SrSbO<sub>2</sub>Te (No. 63)
functional: hybrid DFT (HSE06)
maximum absolute local magnetic moment on Te (atomic-sphere integration): 0.48 μ_B

VNiPd<sub>2</sub> (No. 139)
functional: DFT (r2SCAN)
N_3d(E<sub>F</sub>) of V in states/(eV·V atom): 1.28
N_3d(E<sub>F</sub>) of Ni in states/(eV·Ni atom): 0.94
N_4d(E<sub>F</sub>) of Pd in states/(eV·Pd atom): 0.32

C<sub>12</sub>H<sub>16</sub>ClN<sub>3</sub>O<sub>2</sub>S (No. 2)
functional: r2SCAN+rVV10
N 2p electron count per atom (filled states): 3.7
occupied N 2p band center relative to the valence band maximum: -5.30 eV
S 3p electron count per atom (filled states): 3.8
occupied S 3p band center relative to the valence band maximum: -3.53 eV
Cl 3p electron count per atom (filled states): 5.1
occupied Cl 3p band center relative to the valence band maximum: -3.44 eV

Tl6PoO12 (R-3)
functional: DFT (r2SCAN)
volume-normalised absorption cross-section of a small spherical particle in water over 400–700 nm: 8.2 μm²/μm³
volume-normalised absorption cross-section of a small spherical particle in water over 700–1350 nm: 2.7 μm²/μm³

Zr<sub>2</sub>IrAu (No. 123)
functional: DFT (r2SCAN)
electronic density of states N(E<sub>F</sub>) with SO coupling: 0.88 per eV per atom

BaCaMg (P4/nmm)
functional: DFT (r2SCAN)
Ca quadrupolar coupling constant C<sub>Q</sub> (absolute value): 0.267 MHz
highest Ca NQR frequency: 0.057 MHz
magnesium electric field gradient (V<sub>zz</sub>): -0.27 ×10²¹ V/m²
asymmetry parameter of the electric field gradient at Mg: 0.00
Mg quadrupolar coupling constant C<sub>Q</sub> (absolute value): 1.28 MHz
highest Mg NQR frequency: 0.384 MHz

PtAgAu<sub>4</sub> (No. 65)
functional: DFT (r2SCAN)
optical reflectivity R at 450 nm: 54 %
optical reflectivity R at 550 nm: 59 %
optical reflectivity R at 633 nm: 63 %
optical reflectivity R at 650 nm: 64 %

Ti<sub>4</sub>GeAsN<sub>2</sub> (No. 187)
functional: DFT (r2SCAN)
ρλ along the worst axis: 31.2 ×10⁻¹⁶ Ω m²

HfSe<sub>2</sub>S (No. 11)
functional: r2SCAN+rVV10
effective mass of holes in the b direction: 0.42 m0
hole effective mass along the a axis: 2.9 m0
effective mass of holes along c*: 13 m0

Cu<sub>6</sub>AuIn (No. 187)
functional: DFT (r2SCAN)
volume per atom: 13.4 Å³ per atom

TmCuS<sub>2</sub> (No. 62)
functional: DFT (r2SCAN)
volume per atom: 19.9 Å³ per atom
observed: volume 20.40 Å³/atom (diffraction)

C<sub>10</sub>H<sub>8</sub>N<sub>2</sub>O<sub>2</sub> (No. 15)
functional: r2SCAN+rVV10
calculated smallest direct gap: 2.91 eV

Sr<sub>8</sub>RuIr<sub>3</sub>O<sub>16</sub> (No. 82)
functional: DFT (r2SCAN)
Ru 4d electron count per atom (filled states): 5.8
E<sub>F</sub>-referenced center of mass of the occupied Ru 4d partial DOS: -4.61 eV
Ir 5d electron count per atom (filled states): 6.8
E<sub>F</sub>-referenced center of mass of the occupied Ir 5d partial DOS: -3.62 eV
O 2p electron count per atom (filled states): 5.1
E<sub>F</sub>-referenced center of mass of the occupied O 2p partial DOS: -3.95 eV

14H-SiC (No. 156)
functional: DFT (r2SCAN)
ΔE(VB1–VB2): 0.00 eV

ErRuSi (No. 62)
functional: DFT (r2SCAN)
volume-normalised absorption cross-section of a small spherical particle in water over 400–700 nm: 14 μm²/μm³
volume-normalised absorption cross-section of a small spherical particle in water over 700–1350 nm: 5.8 μm²/μm³

RbSiH<sub>5</sub> (No. 46)
functional: hybrid DFT (HSE06)
calculated smallest direct gap: 3.70 eV
calculated SOC-corrected band gap: 3.32 eV

RbAgMn<sub>2</sub>Br<sub>8</sub> (No. 147)
functional: r2SCAN+U+rVV10
manganese electric field gradient (V<sub>zz</sub>): -0.39 ×10²¹ V/m²
asymmetry parameter of the electric field gradient at Mn: 0.00
Mn quadrupolar coupling constant C<sub>Q</sub> (absolute value): 3.11 MHz
highest Mn NQR frequency: 0.934 MHz

Ca<sub>2</sub>AmSbO<sub>6</sub> (No. 7)
functional: DFT (r2SCAN)
formation energy per atom: -2.76 eV atom⁻¹

FeSi-type RhGe
functional: DFT (r2SCAN)
volume per atom: 14.8 Å³ per atom
observed: RhGe (Pnma): volume 15.01 Å³/atom (diffraction)

FeZn<sub>8</sub> (No. 71)
functional: DFT (r2SCAN)
formation energy per atom: 0.02 eV atom⁻¹

La<sub>3</sub>Mg<sub>4</sub>Pd<sub>4</sub> (No. 71)
functional: DFT (r2SCAN)
absorptive part of the interband relative permittivity at 3 eV: 9.9
absorptive part of the interband relative permittivity at 5 eV: 5.3

CeRh<sub>3</sub>B<sub>2</sub> (No. 191)
functional: DFT (r2SCAN)
avg. Bader vol. (Ce): 17.9 Å³
avg. Bader vol. (Rh): 15.5 Å³
avg. Bader vol. (B): 7.8 Å³

Cu<sub>3</sub>Au<sub>12</sub>Al (No. 123)
functional: DFT (r2SCAN)
absorptive part of the interband relative permittivity at 3 eV: 9.6
absorptive part of the interband relative permittivity at 5 eV: 4.9

Co<sub>3</sub>VSe<sub>4</sub> (No. 160)
functional: r2SCAN shifted to the HSE06 gap
RI (long-wavelength limit): 3.19
ion-clamped dielectric constant: 10.2
n at 589 nm: 3.78
long-wavelength birefringence: 0.323
optical birefringence at 589 nm: 0.461
direct optical absorption onset E<sub>onset</sub> at 1 μm⁻¹: 1.73 eV

Na3VP3O9N (P213)
functional: r2SCAN+U
volume per atom: 12.3 Å³ per atom
observed: volume 12.40 Å³/atom (298 K, diffraction)

TlLaTiS<sub>4</sub> (No. 11)
functional: r2SCAN+rVV10
Tl 6s electron count per atom (filled states): 1.9
occupied Tl 6s band center relative to the valence band maximum: -3.48 eV
Tl 6p electron count per atom (filled states): 0.8
La 5d electron count per atom (filled states): 1.7
La 4f electron count per atom (filled states): 0.2
occupied La 4f band center relative to the valence band maximum: -1.19 eV

KIBr<sub>4</sub> (No. 140)
functional: r2SCAN+rVV10 shifted to the HSE06 gap
calculated E<sub>onset</sub> − E<sub>g</sub>: 0.12 eV
direct optical absorption onset E<sub>onset</sub> at 10 μm⁻¹: 2.80 eV
589 nm absorption coefficient due to k-conserving transitions: 0.00 per μm
ideal solar cell efficiency for a 0.5 μm thick absorber with direct absorption only: 9.0 %

CsSrTiI<sub>6</sub> (No. 1)
functional: r2SCAN+U+rVV10
average Bader charge of Cs: 0.83 e
average Bader charge of Sr: 1.57 e
average Bader charge of Ti: 1.66 e
average Bader charge of I: -0.67 e

Pd<sub>2</sub>SnBi (No. 57)
functional: DFT (r2SCAN)
plasma frequency: 5.01 eV
v<sub>F</sub>,rms: 6.48 ×10⁵ m/s
resistivity–mean free path product (ρλ): 14.2 ×10⁻¹⁶ Ω m²
minimum plasma frequency: 4.88 eV
highest plasma frequency ω<sub>p</sub> in any direction: 5.11 eV
electrical resistivity times electron mean free path (ρ·λ) for transport along the best axis: 14.0 ×10⁻¹⁶ Ω m²

Pt3Bi4 (C2/m)
functional: r2SCAN+rVV10
unscreened free-carrier plasma energy ħω_p: 5.05 eV
smallest eigenvalue of the unscreened plasma frequency tensor: 3.99 eV
lowest plasmon energy: 14.54 eV
plasmonic quality factor −ε<sub>1</sub>/ε<sub>2</sub> at 633 nm: 0.58
opaque-surface solar absorptance α<sub>sol</sub>: 31 %
T<sub>lum</sub> (film thickness 10 nm): 22 %

Ta<sub>2</sub>Ru<sub>3</sub>Pd<sub>3</sub> (No. 47)
functional: DFT (r2SCAN)
DOS(E<sub>F</sub>): 0.61 per eV per atom

Pt2GeO6 (C2/m)
functional: r2SCAN+rVV10
germanium electric field gradient (V<sub>zz</sub>): 7.80 ×10²¹ V/m²
asymmetry parameter of the electric field gradient at Ge: 0.50
Ge quadrupolar coupling constant C<sub>Q</sub> (absolute value): 37.0 MHz
highest Ge NQR frequency: 6.04 MHz